Computed values

When BiGeTe$_3$ [No. 162] is calculated with r²SCAN with spin-orbit coupling, the inversion energy by r2SCAN (negative if inverted) is 0.07 eV.

We ran r²SCAN on KCu$_4$S$_3$ [No. 123] and found that its bulk modulus is 53 GPa.

When Zn$_2$OSe [No. 122] is calculated with HSE, the calculated least direct gap is 1.84 eV.

When the (10$\bar{1}$2) face of Ti$_2$GaN [No. 194] is calculated with r²SCAN, the work function is 3.56 eV.

When Ti$_2$VPt$_5$ [No. 72] is calculated with r²SCAN, the density is 15.41 g/cm³, the energy above competing phases is 27 meV/atom, the cohesive energy is 6.19 eV/atom and the states at Fermi level is 0.64 per eV per atom.

When Ce$_3$Si$_2$ [No. 127] is calculated with r²SCAN (remark: the magnetic order is undecided), the net moment is 0.88 μB per atom.

When MgScAlO$_4$ [No. 10] is calculated with a learned potential, Reuss's bound at 300 K, on a structure that the potential relaxed and DFT didn't, the Reuss bulk modulus at 300 K by a learned potential is 175.1 GPa. Measurements on MgScAlO4 (rhombohedral YbFe2O4-type layered, R-3m) find a bulk modulus of 143 GPa (300 K, high-pressure synchrotron powder XRD).

We ran r²SCAN+rVV10 on ScAlSe₃ [Ama2, no. 40] and found that its energy of formation is -1.47 eV per atom.

We ran r²SCAN on Co$_3$ZnGa$_2$ [No. 191] and found that its density is 7.43 g/cm³, its energy above competing phases is 75 meV/atom, its cohesive energy is 3.63 eV/atom and its states at Fermi level is 0.50 per eV per atom.

We ran spin-polarised G₀W₀@HSE06 (with r²SCAN+U's spin-orbit coupling added) on Al$_2$VO$_5$ [No. 63] and found that its splitting of the conduction edge between the spins by G0W0 from HSE06 with spin-orbit coupling is 0.68 eV, its band gap by G0W0 from HSE06 with spin-orbit coupling is 2.82 eV and its margin from the conduction edge up to the lowest empty d level by G0W0 from HSE06 with spin-orbit coupling is 0.00 eV.

We ran r²SCAN+U on Zn$_2$Mo$_3$O$_8$ [No. 186] and found that its energy of formation is -1.85 eV per atom.

When Mn$_3$NiP$_2$ [No. 26] is calculated with r²SCAN+DMFT at 600 K with a fixed double counting, paramagnetic, the paramagnet's gap by DMFT is 0.0 eV, the largest instantaneous local moment along one axis by DMFT is 3.29 μB and the lasting local moment by DMFT is 3.01 μB.

When the (11$\bar{2}$0) face of C14 WFe$_2$ is calculated with r²SCAN, the surface energy is 2.91 J/m².

When the (10$\bar{1}$3) face of TaNb$_2$B$_6$ [No. 191] is calculated with r²SCAN, the surface energy is 1.78 J/m².

We ran r²SCAN on Nb$_3$NiSi$_3$ [No. 12] and found that its density is 6.89 g/cm³, its energy above competing phases is 41 meV/atom, its cohesive energy is 6.10 eV/atom and its states at Fermi level is 0.49 per eV per atom.

When TiV2N [P4/nmm] is calculated with r²SCAN, the shear modulus is 94 GPa and the Young's modulus is 245 GPa.

We ran r²SCAN on CsAg3Se2 [C2/m] and found that its volume is 26.4 Å³ per atom. Experimentally, it has a volume of 26.02 Å³/atom (diffraction).

We ran r²SCAN on the (111) face of Cu$_6$ZnSi [No. 225] and found that its surface energy is 1.30 J/m².

When Sc$_2$BiAs [No. 194] is calculated with r²SCAN, the calculated band gap is 0.00 eV.

We ran r²SCAN on Ni2SiP [Pmc21] and found that its net moment is 0.00 μB per atom.

When Mn$_2$Fe$_3$Ga$_3$ [No. 12] is calculated with r²SCAN, the volume is 13.1 Å³ per atom.

We ran r²SCAN on CrB-type YSi and found that its density is 4.47 g/cm³, its energy above competing phases is -77 meV/atom, its cohesive energy is 5.30 eV/atom and its states at Fermi level is 0.47 per eV per atom. In experiments on YSi (Cmcm), the density is 4.53 g/cm³ (X-ray).

When (NH$_4$)$_2$(H$_3$PO$_4$)(SO$_4$) [No. 7] is calculated with the RPA on formation and cohesion (on r²SCAN's orbitals), the cohesive energy by the RPA is 3.73 eV per atom and the formation energy by the RPA is -1.09 eV per atom.

When Ti$_2$B$_3$ [No. 63] is calculated with r²SCAN+DMFT at 600 K with a fixed double counting, paramagnetic, the paramagnet's gap by DMFT is 0.0 eV, the mass enhancement by DMFT is 1.13, the electronic heat capacity coefficient γ by DMFT, per formula unit is 3.5 mJ/(mol K²), the largest instantaneous local moment along one axis by DMFT is 1.56 μB and the paramagnet's largest lasting local moment along one axis by DMFT is 0.09 μB.

When Ga$_4$V$_2$O$_9$ [No. 12] is calculated with r²SCAN+U, the net moment is 0.00 μB per atom.

We ran r²SCAN on PrMg$_2$Ni [No. 63] and found that its density is 4.71 g/cm³, its energy above competing phases is -3 meV/atom and its states at Fermi level is 0.60 per eV per atom.

When Ti$_3$SiN [No. 63] is calculated with r²SCAN, the density is 4.74 g/cm³, the energy above competing phases is -38 meV/atom, the cohesive energy is 5.99 eV/atom and the states at Fermi level is 0.46 per eV per atom.

We ran r²SCAN on SnGe$_7$ [No. 215] and found that its energy of formation is 0.03 eV per atom.

We ran HSE06+D3 on CuTaS$_3$ [No. 62] and found that its energy of formation is -0.85 eV per atom.

When Er3GaS6 [Cmc21] is calculated with AMSET (on r²SCAN's bands), the mobility of electrons in the cell is 18.6 cm²/(V s) and the mobility of holes in the cell is 30.9 cm²/(V s).

We ran r²SCAN on SrGdNiO4 [I4mm] and found that its volume is 12.2 Å³ per atom.

We ran HSE on Ca$_3$MgO$_4$ [No. 65] and found that its calculated band gap is 5.61 eV.